With PBEsol, we obtain for Al incorporated on the Si sublattice in monoclinic Y$_{3}$Co$_{7}$Si$_{2}$ (C2/m) (1 in 6) (remark: doubtful: it relaxed to a cell whose proportions differ from the given one's by over 8%) an electronic DOS in a window of about ±0.4 eV centered on the Fermi energy of 1.037 states/eV per atom, a DOS spin polarization near E$_{F}$ of -22.06 %, a cell spin magnetic moment of 7.514 μ_B and a maximum atom-resolved spin moment of 1.134 μ_B.
With HSE06, we obtain for trigonal SrCu$_{2}$SnSb$_{2}$ (P$\bar{3}$m1) an electronic DOS in a window of about ±0.4 eV centered on the Fermi energy of 0.090 states/eV per atom.
Calculations on Li substituting for Au in Zr3Au (P4/mmm) (1 in 8) with HSE06 yield an electronic DOS in a window of about ±0.4 eV centered on the Fermi energy of 0.675 states/eV per atom.
With PBEsol, we obtain for orthorhombic NbW$_{6}$Mo (Cmmm) an electronic DOS in a window of about ±0.4 eV centered on the Fermi energy of 0.431 states/eV per atom.
Calculations on orthorhombic Zr$_{6}$Zn$_{5}$In (Immm) with HSE06 yield an electronic DOS in a window of about ±0.4 eV centered on the Fermi energy of 0.484 states/eV per atom.
Calculations on tetragonal WV$_{2}$O$_{6}$ (P4$_{2}$/mnm) with rMS-RPBEl yield an electronic DOS in a window of about ±0.4 eV centered on the Fermi energy of 0.332 states/eV per atom, a DOS spin polarization near E$_{F}$ of 97.88 % and a maximum atom-resolved spin moment of 1.793 μ_B. In the lab, WV2O6 (P42/mnm) shows an ordered moment of 0.9 μB (for V, neutron powder diffraction).
With SOGGA, we obtain for cubic Ti$_{3}$Pt (Pm$\bar{3}$n) an electronic DOS in a window of about ±0.4 eV centered on the Fermi energy of 1.252 states/eV per atom.
With TASK, we obtain for tetragonal MnReIr$_{8}$ (P4/m) an electronic DOS in a window of about ±0.4 eV centered on the Fermi energy of 0.741 states/eV per atom, a DOS spin polarization near E$_{F}$ of 1.37 % and a maximum atom-resolved spin moment of 3.945 μ_B.